First-principles data

[PET-MAD-S 1.6 (machine-learned potential)] tetragonal ordered Ga₀.₂Al₀.₈P [#119], biaxially strained by +0.5% in the (001) plane: average volume per atom = 21 Å³/atom
[LDA] tetragonal Cs₂PbSnI₆ [#83], under 2 GPa: average volume per atom = 41 Å³/atom
[PET-OMAD-S (machine-learned potential)] hexagonal diamond Si [P63/mmc]: average volume per atom = 20 Å³/atom; vs experimental value: Si (Fd-3m): volume 20.02 Å³/atom (298 K, diffraction)
[r²SCAN] tetragonal CuAgIn₅Sn [#99], under 1 GPa: average volume per atom = 22 Å³/atom
[GGA-PBE] antiperovskite MgCNi₃, under 12 GPa: average volume per atom = 10 Å³/atom
[GGA-PBEsol] B2 CoAl: average volume per atom = 11 Å³/atom
[MACE-MPA-0 (machine-learned potential)] Mg4SSeTe2 [P-42m], -0.5% biaxial strain in the (001) plane: average volume per atom = 29 Å³/atom
[PBE+D3] monoclinic AuSbS₂ [#12], under 1 GPa: average volume per atom = 21 Å³/atom